Hf2TiN (space group Immm) was studied in HSE06, where its formation energy equals -0.99 eV per atom.
Within HSE06, AlAsO$_{4}$ (space group P3$_{1}$21) (+1.5% biaxial strain in (0001), no Poisson relaxation) is found to have a calculated smallest direct gap of 6.312 eV.
GaBP$_{2}$ (space group P$\bar{4}$m2) was studied in PBEsol, where its shear modulus (Hill average) equals 83.97 GPa, its Young's modulus (Hill average) equals 203.3 GPa, its elastic constant C11 equals 234.2 GPa, its elastic constant C12 equals 34.65 GPa and its elastic constant C13 equals 72.47 GPa.
Ba$_{2}$LuBiO$_{6}$ (space group R$\bar{3}$) was studied in r²SCAN (remark: without LO-TO splitting), where its highest zone-center phonon frequency equals 687 cm⁻¹.
CsScGeBr6 (space group P312) was studied in PBEsol (remark: doubtful), where its mean electron effective mass equals 8.58 electron masses.
Within PBEsol, Li$_{2}$Sn$_{2}$BrCl$_{5}$ (space group P1) is found to have an elastic Debye temperature of 165.9 K.
Within r2SCAN+D3(BJ), SnPt2S2Se4 (space group C2/m) is found to have a mean distance from the Sn site to its 6 nearest neighbours of 2.617 Å.
Cs2Au2HfSe3S (space group P1) was studied in PET-OMAD-S (machine-learned potential), where its bulk modulus equals 28 GPa.
LuIn$_{3}$GaN$_{5}$ (space group R3m) was studied in r²SCAN (remark: without LO-TO splitting), where its highest zone-center phonon frequency equals 672 cm⁻¹.
Within SevenNet-l3i5 (machine-learned potential), LaCoAl$_{4}$Ge$_{2}$ (space group R$\bar{3}$m) is found to have a shear modulus (Hill average) of 29.82 GPa, a Young's modulus (Hill average) of 80.20 GPa, an elastic constant C11 of 132.6 GPa, an elastic constant C12 of 70.30 GPa, an elastic constant C13 of 64.01 GPa and an elastic constant C33 of 115.2 GPa.
TiO$_{2}$(B) (applied [001]–[010] shear of +1.5%) was studied in PBEsol, where its lowest optical phonon at the zone centre (negative if imaginary) equals 120.1 cm⁻¹, its mean electronic relative permittivity equals 6.076 and its long-wavelength refractive index (mean over directions) equals 2.465. As measured, unstrained TiO2 (P42/mnm) has an electronic permittivity of 6.34 (average over crystal directions). As measured, unstrained TiO2 (anatase, I41/amd) has a refractive index of 2.52.
Within PBEsol+SOC, NaAlVO$_{4}$ (space group I$\bar{4}$) is found to have a density of states within about 0.2 eV of the Fermi level of 0.543 states/eV per atom, a largest spin moment on one atom of 0.905 μB and a largest orbital moment on one atom, in size of 0.008 μB.
CsBiTe$_{2}$ (space group R$\bar{3}$m) was studied in PBEsol (remark: doubtful: two programs disagree under PBEsol), where its mean lattice thermal conductivity at 300 K equals 1.486 W/(m K), its lattice thermal conductivity across the c axis at 300 K equals 1.575 W/(m K), its lattice thermal conductivity along the c axis at 300 K equals 1.308 W/(m K) and its mean lattice thermal conductivity at 300 K with a single isotope of each element equals 1.490 W/(m K).
TaNbAu$_{8}$ (space group Cmmm) was studied in TASK, where its density of states within about 0.4 eV of the Fermi level equals 0.411 states/eV per atom.
Pt$_{2}$ZnGa$_{2}$ (space group P$\bar{3}$m1) was studied in PBEsol, where its elastic constant C33 equals 262.9 GPa, its elastic constant C44 equals 47.86 GPa, its Drude plasma energy (mean over directions) equals 6.470 eV, its Drude plasma energy (in the basal plane) equals 6.828 eV, its Drude plasma energy (along c) equals 5.685 eV and its resistivity times mean free path, ρλ (mean over directions) equals 11.27 10⁻¹⁶ Ω m².
Within PBEsol, ScTi$_{2}$N$_{2}$ (space group Immm) is found to have a resistivity at 300 K of 21.3 μΩ cm.